ordered Hf0.25Ti0.75H2 in I4/mmm, tetragonal | DFT-PBEsol | incompressibility: 150 GPa
rhombohedral aluminum carbide, at 4 GPa | DFT-PBEsol | incompressibility: 181 GPa; vs measured: Al4C3 (R-3m) at ambient pressure: bulk modulus = 233 GPa
palladium sulfide in P42/mmc, tetragonal | PET-OMAD-S (machine-learned potential) | incompressibility: 105 GPa
ordered Ga0.5In0.5N in R-3m, rhombohedral | DFT-PBEsol | incompressibility: 202 GPa
CaO4Zn3 in P-43m, cubic | PBE+D3(BJ) | incompressibility: 106 GPa
platinum in Fm-3m, cubic, at 5 GPa | PET-OMAD-S (machine-learned potential) | incompressibility: 292 GPa; vs measured: Pt (Fm-3m) at ambient pressure: bulk modulus = 278 GPa (compressibility)
zinc-blende aluminum phosphide, at 3 GPa | DFT-PBEsol | incompressibility: 99 GPa; vs measured: AlP (F-43m) at ambient pressure: bulk modulus = 95 GPa
AgCuTi in P3m1 | DFT-PBEsol | incompressibility: 126 GPa
ordered Hf0.5Zr0.5NbN2 in P-6m2, hexagonal | DFT-r2SCAN | incompressibility: 296 GPa
AsB2Sb in P-4m2, tetragonal, +1% (100) biaxial strain | DFT-PBEsol | incompressibility: 112 GPa
ordered NaMg0.5Zn0.5As in P-4m2, tetragonal | DFT-PBEsol | incompressibility: 39 GPa
Al2N3Sc in P3m1, trigonal | DFT-PBEsol | incompressibility: 176 GPa
NiIn2 in I4/mcm | MACE-MPA-0 (machine-learned potential) | incompressibility: 72 GPa
Ta2NbCN2 in P3m1 | PET-OMat-S (machine-learned potential) | incompressibility: 312 GPa
ordered Ta0.5Nb0.5P in P4/mmm, tetragonal | MACE-MPA-0 (machine-learned potential) | incompressibility: 177 GPa
CuRuTiW in P4mm, tetragonal | MACE-MPA-0 (machine-learned potential) | incompressibility: 204 GPa
Hf2TaC2N in P-3m1 | PET-OMAD-S (machine-learned potential) | incompressibility: 263 GPa
ordered Hf0.75Ti0.25H2 in I4/mmm, tetragonal | DFT-PBEsol | incompressibility: 153 GPa
K3AuO in Pm-3m | DFT-PBEsol | incompressibility: 21 GPa
potassium magnesium hydride in Pm-3m, cubic | PET-OMAD-S (machine-learned potential) | incompressibility: 35 GPa
ordered Rb0.5Li0.5I in P4/mmm, tetragonal | DFT-PBEsol | incompressibility: 14 GPa
CuLuS2 in P3m1, trigonal | DFT-PBEsol | incompressibility: 89 GPa
VZr2CN2 in P3m1 | DFT-PBEsol | incompressibility: 266 GPa
CdZnSeTe in R3m | PET-OMAD-S (machine-learned potential) | incompressibility: 47 GPa
AgLaPb2 in P4/nmm, tetragonal | DFT-PBEsol | incompressibility: 59 GPa
ordered ZnS0.5Te0.5 in P3m1, trigonal, -3% (0001) biaxial strain | DFT-PBEsol | incompressibility: 72 GPa
3R-cuprous aluminate | DFT-PBEsol | incompressibility: 184 GPa; vs measured: bulk modulus = 200 GPa (high-pressure X-ray diffraction)
ordered K0.75Li0.25F in Pm-3m, cubic | DFT-PBEsol | incompressibility: 38 GPa
L21 AlCu2Sc | DFT-PBEsol | incompressibility: 118 GPa
MgGeN2 in P3m1 | DFT-PBEsol | incompressibility: 137 GPa
cristobalite-type BAsO4 in I-4 | PET-OMAD-S (machine-learned potential) | incompressibility: 54 GPa; vs measured: bulk modulus = 49 GPa (powder, high-pressure X-ray diffraction)
cubic perovskite CsCdBr3 in Pm-3m | DFT-PBEsol | incompressibility: 30 GPa